Calculated properties

Cu3PSe4 (Pmn21)
functional: mBEEF
remark: doubtful: it includes the strain energy of another functional's geometry
formation enthalpy: -0.14 eV/atom

BiMoTi₂Zr₄ (Amm2)
functional: r2SCAN
computed energy band gap: 0.00 eV

CdCo₆Mn₅ (Cmmm)
functional: BEEF-vdW
remark: doubtful: it includes the strain energy of another functional's geometry
formation enthalpy: 0.09 eV/atom

WVNbTaTe₈ (Cm)
functional: optB88-vdW
average DOS within approximately ±0.4 eV of the Fermi level: 0.574 states/eV per atom
spin polarization P close to the Fermi level: -5.15 %
largest single-site spin moment (m_max): 1.138 μ_B

Hg₂Cd₂MgS₅ (R3m), at 2 GPa
functional: r2SCAN
conduction-band effective mass: 0.12 m₀

CaNiSi2 (Cmcm)
functional: r2SCAN
average DOS within approximately ±0.2 eV of the Fermi level: 0.389 states/eV per atom
G_VRH: 58.82 GPa
aggregate Young's modulus Y (VRH): 148.0 GPa
Poisson's ratio from the Hill-averaged bulk and shear moduli: 0.258
longitudinal wave velocity of the polycrystalline aggregate: 6.835 km/s
speed of sound (shear waves, polycrystal): 3.904 km/s

TiWSi₂ (Pmn2₁), -1.2% (010) biaxial strain
functional: LDA
average DOS within approximately ±0.2 eV of the Fermi level: 0.531 states/eV per atom
strain energy: 4.425 meV/atom
average of the two in-plane principal stresses (tension taken as positive): -4.137 GPa

Cu₃AsS₄ (P4̄3m)
functional: PBEsol
V/N: 17.9 A^3/atom
lab value: Cu3AsS4 (Pmn21): volume 18.46 Å³/atom (diffraction)

ZrSe₃ (P2₁/m)
functional: rev-vdW-DF2
V/N: 23.9 A^3/atom
lab value: volume 23.74 Å³/atom (diffraction)

SrPbO3 (R-3c)
functional: MS-B86bl
computed min. direct gap: 0.469 eV
lab value: SrPbO3 (Pnma): band gap 1.76 eV (optical)

In₃YN₄ (Pm3̄m)
functional: HSE06
computed min. direct gap: 0.898 eV

Al₃PtTi₂ (Cmmm), [100], [010] shear strain component = +4.5%
functional: TM
computed energy band gap: 0.00 eV